1. CuAgAlFeS4 (space group P2), superlattice with a 2 + 2 repeat: DFT-r2SCAN (remark: not the ground state) largest spin moment on one atom 3.626 μB
2. BaSrFeRuO6 (space group R-3m), superlattice with a 2 + 2 repeat: DFT-HSE06 largest spin moment on one atom 4.153 μB
3. europium hydride chloride (space group P4/nmm): DFT-r2SCAN largest spin moment on one atom 6.577 μB
4. MnPtSe2S2 (space group Cm), 1 + 1 superlattice: rMGGAC largest spin moment on one atom 3.470 μB
5. Hf2Zr2MnFe3 (space group P4/mmm), superlattice with a 4 + 4 repeat: BEEF-vdW largest spin moment on one atom 0.000 μB
6. chromium sulfide chloride, two-dimensional crystal: r2SCAN+rVV10 largest spin moment on one atom 2.918 μB
7. Zn2VSe4 (space group I-4): DFT-HSE06 largest spin moment on one atom 1.205 μB
8. Fe3Ni3C2 (space group P312), superlattice with a 2 + 2 repeat: DFT-PBEsol (remark: doubtful: the differences between the cells may be largely numerical noise or rounding) largest spin moment on one atom 1.833 μB
9. MgMnMo2O8 (space group P2), superlattice with a 1 + 1 repeat: AM05+SOC largest spin moment on one atom 4.204 μB, largest orbital moment on one atom, in size 0.004 μB
10. Mo2Ni3Pt3 (space group R-3m), superlattice with a 1 + 1 repeat: vdW-DF-cx (remark: doubtful) largest spin moment on one atom 0.647 μB
11. Sn2MoWO8 (space group Imm2), superlattice with a 1 + 1 repeat: DFT-r2SCAN largest spin moment on one atom 2.324 μB
12. MgMnSe2 (space group P4/nmm), superlattice with a 4 + 4 repeat: DFT-HSE06 (remark: not the ground state) largest spin moment on one atom 4.560 μB
13. MgIr2CoC (space group P4/mmm): DFT (LDA) (remark: doubtful) largest spin moment on one atom 0.000 μB
14. YErPd2As2P2 (space group P4mm), superlattice with a 1 + 1 repeat: PBEsol+SOC largest spin moment on one atom 2.383 μB, largest orbital moment on one atom, in size 3.229 μB
15. NdYGa4Sb2 (space group P4/mmm), superlattice with a 2 + 2 repeat: DFT-PBEsol largest spin moment on one atom 3.033 μB
16. Na2ZnFeF6 (space group Amm2), superlattice with a 2 + 2 repeat: r2SCAN-L largest spin moment on one atom 3.655 μB
17. zircon-type dysprosium vanadate: PBEsol+U largest spin moment on one atom 4.922 μB [expt.: ordered moment = 9 μB (for Dy, 1.85 K)]
18. NpO2F2, sheet, two layers, parallel, O over F: BEEF-vdW largest spin moment on one atom 1.108 μB, binding energy of the two layers 0.167 J/m²
19. CsKRuI6 (space group F-43m), superlattice with a 1 + 1 repeat: HSE12s (remark: doubtful: the run may have ended in a false, metastable or unconverged electronic or spin state) largest spin moment on one atom 1.591 μB
20. CeCuSi (space group P6_3/mmc): DFT (LDA) largest spin moment on one atom 0.524 μB [expt.: ordered moment = 1.25 μB (polycrystal, for Ce, 2.5 K, neutron powder diffraction)]
21. CaMnO2 (space group Pmmn), superlattice with a 4 + 4 repeat: DFT-r2SCAN (remark: not the ground state) largest spin moment on one atom 4.540 μB
22. Ba2FeRuO6 (space group Fm-3m): LAK largest spin moment on one atom 4.085 μB
23. KErO2 (space group R-3m): DFT-HSE06 largest spin moment on one atom 2.955 μB
24. A-type cerium(III) oxide: DFT-PBEsol largest spin moment on one atom 0.888 μB
25. PbFCl-type NdSF: DFT-r2SCAN largest spin moment on one atom 2.711 μB
26. CrMnO4 (space group Cmcm): PBEsol+U (remark: not the ground state) largest spin moment on one atom 4.412 μB
27. La2AlFeO6 (space group Fm-3m), superlattice with a 1 + 1 repeat: DFT-HSE06 largest spin moment on one atom 4.185 μB
28. MnCdSe2 (space group P-3m1), superlattice with a 3 + 3 repeat: DFT-HSE06 (remark: not the ground state) largest spin moment on one atom 4.479 μB
29. alpha-manganese selenide: HISS (remark: not the ground state) largest spin moment on one atom 4.729 μB
30. ZrTaNbMoS8 (space group Pm), superlattice with a 2 + 2 repeat: HSE06+D3(BJ) largest spin moment on one atom 0.511 μB
31. americium oxybromide (space group P4/nmm): DFT-PBEsol largest spin moment on one atom 6.004 μB
32. Eu2HFCl2 (space group P-4m2), superlattice with a 1 + 1 repeat: HSEsol largest spin moment on one atom 6.728 μB